According to PET-MAD-S 1.6 (machine-learned potential), CaHg5 (F-43m) has a formation energy of -0.14 eV/atom.

At the SevenNet-0 (machine-learned potential) level, hexagonal NbMoN$_{2}$ (P$\bar{6}$m2) ((0001) in-plane biaxial strain of -1%) shows a volume of 10.6 Å³/atom.

According to PET-OMat-S (machine-learned potential), monoclinic MnFe$_{2}$ (C2/m) ((001) in-plane biaxial strain of +0.75%) has a volume of 11.2 Å³/atom.

According to PBE, zinc-blende GaN (F$\bar{4}$3m) has a volume of 12.2 Å³/atom. When GaN (P63mc) is measured, the volume is 11.52 Å³/atom (diffraction).

According to RPBE, CuBiF4 (Cmmm) (remark: doubtful: it relaxed to a cell whose proportions differ from the given one's by over 8%) has a density of states within about 0.2 eV of the Fermi level of 0.458 states/eV per atom and a largest spin moment on one atom of 0.056 μB.

According to MACE-MPA-0 (machine-learned potential), tetragonal ordered WGe$_{0.5}$Si$_{1.5}$ (I4$_{1}$md) (uniaxial strain ∥ [001]: +2%) has an energy relative to the unstrained cell of 8.333 meV/atom and a uniaxial stress, positive in tension of 9.361 GPa.

According to HSE06, In4GaScN6 (Cm) (on the lattice of In4GaAlN6) has a theoretical smallest direct gap of 2.194 eV.

According to PET-OMat-S (machine-learned potential), trigonal Pb$_{3}$Ge$_{13}$ (P3m1) (pressurized to 2 GPa) has a volume of 26.3 Å³/atom.